First-principles data

## BeLaSi (P-6m2, no. 187)
isotropic Eliashberg theory in PBEsol results
superconducting transition temperature from isotropic Eliashberg theory: 6.6 K

## Pb3Ti2Br4 (P-3m1)
optB86b-vdW results
calculated electronic band gap: 0.0 eV

## LaCI (C2/m)
r2SCAN+rVV10 results
volumetric mass density: 5.42 g/cc
atomisation energy per atom: 5.57 eV/atom
D(E<sub>F</sub>): 0.32 per eV per atom

## K4OBr2 (I4/mmm)
PET-MAD, Reuss's bound at 300 K, on a structure that the potential relaxed and DFT didn't results
MLIP-predicted bulk modulus (Reuss average) at 300 K: 14.5 GPa

## BeF<sub>2</sub> (P1, no. 1)
r2SCAN+rVV10, from the elastic constants results
polycrystalline longitudinal sound velocity: 4.20 km/s
shear-wave speed in the polycrystal: 2.87 km/s
elastic Debye temperature: 366 K
expt.: BeF2 (amorphous): Debye temperature = 390 K (low-temperature limit)

## Al<sub>2</sub>CaPt<sub>2</sub> (P4/nmm, no. 129)
r2SCAN+rVV10 results
calculated electronic band gap: 0.0 eV

## Ba<sub>4</sub>O<sub>12</sub>Ta<sub>2</sub>W (R-3m, no. 166)
HSE06 results
calculated minimum direct energy gap: 3.96 eV

## cubic In<sub>2</sub>S<sub>4</sub>Zn (Fd-3m, no. 227)
r2SCAN results
clamped-ion dielectric permittivity ε(∞): 6.51
expt.: In2S4Zn (phase not stated): electronic permittivity = 6 (in the basal plane, 300 K, uniaxial (non-spinel) modification, infrared)

## BeF<sub>3</sub>Li (Fmmm, no. 69)
r2SCAN+rVV10 results
net magnetization: 0.0 Bohr magnetons per atom

## CCsNb<sub>2</sub>Se<sub>2</sub> (P4/mmm, no. 123)
r2SCAN+rVV10 results
maximum niobium-93 nuclear quadrupole resonance (NQR) line frequency: 32.58 MHz

## B<sub>2</sub>F<sub>7</sub>Rb (P2, no. 3)
r2SCAN+rVV10 results
net magnetization: 0.0 Bohr magnetons per atom

## O<sub>4</sub>PY (Cmcm, no. 63), temperature: 300
Boltzmann equation in PET-MAD, on a structure that the potential relaxed and DFT didn't results
mean LTC at 300 K (phonon Boltzmann equation, machine-learned force field): 10.24 W/(m K)
phonon thermal conductivity in the direction of highest conductivity at 300 K from Boltzmann transport calculations with an ML potential: 12.11 W/(m K)
lattice thermal conductivity along the least conductive direction at 300 K (BTE, machine-learned potential): 8.63 W/(m K)
ratio of maximum to minimum directional lattice thermal conductivity at 300 K from the Boltzmann transport equation with a machine learning interatomic potential: 1.40
directionally averaged lattice thermal conductivity κ<sub>L</sub> of the isotopically pure crystal at 300 K from the phonon BTE with an ML potential: 10.26 W/(m K)
average phonon linewidth as a percentage of frequency at 300 K from a BTE calculation with a machine learning potential (MLP): 1.3 %
expt.: O4PY (I41/amd): thermal conductivity = 12.02 W/(m K) (polycrystal, 98% dense, 293 K, from thermal diffusivity and specific heat)

## Br<sub>3</sub>ClF<sub>2</sub>Rb<sub>2</sub> (P4mm, no. 99)
r2SCAN results
volumetric mass density: 3.48 g/cc
formation energy ΔE<sub>cp</sub> relative to the most competing phases: 3 meV atom⁻¹
atomisation energy per atom: 2.57 eV/atom

## Br<sub>2</sub>FrH (C2/m, no. 12)
r2SCAN results
calculated electronic band gap: 4.8 eV

## B<sub>6</sub>Cd<sub>4</sub>O<sub>13</sub> (I-43m, no. 217)
r2SCAN results
volume per atom: 10 Å^3/atom

## Br<sub>3</sub>NbO (P-42<sub>1</sub>m, no. 113)
r2SCAN results
clamped-ion dielectric permittivity ε(∞): 4.63

## Cu<sub>2</sub>KS<sub>2</sub> (Pnnm, no. 58)
r2SCAN results
photon-energy span of the optically clear window above the lowest-lying plasmon mode: 0.32 eV
hyperbolic bandwidth: 1.62 eV
C*<sub>ab</sub>: 38
CIELAB lightness: 45
a* (redness/greenness): 30
CIE b*: 23

## SrMg2Sb2 (P-3m1)
r2SCAN results
DOS effective mass of electrons m<sub>de</sub>: 1.14 m0
electron effective mass in the lightest direction: 0.24 m0
m*<sub>e</sub> along the heaviest axis: 1.40 m0
energy separation to the next conduction band at the CBM: 1.82 eV
density of states effective mass of holes m<sub>dh</sub>: 1.18 m0
effective hole mass m<sub>h</sub>* along the direction of smallest mass: 0.49 m0

## LiCd2Ga (Fm-3m)
r2SCAN results
formation enthalpy: -0.1 eV/atom

## Sc2MgRe (Fm-3m)
r2SCAN results
net magnetization: 0.0 Bohr magnetons per atom

## SbAsI4Br2 (P1)
HSE06 results
calculated electronic band gap: 2.8 eV

## B<sub>2</sub>CaMg<sub>6</sub> (P3m1, no. 156)
PBEsol results
volume per atom: 19 Å^3/atom

## α-AlNaO<sub>2</sub>
HSE06 results
calculated electronic band gap: 6.8 eV

## BiC<sub>2</sub>KO<sub>6</sub> (C2/c, no. 15)
HSE06 results
clamped-ion dielectric permittivity ε(∞): 2.88
lowest optical phonon frequency at Γ: 53 1/cm
maximum zone-center phonon frequency with LO-TO splitting: 1632 1/cm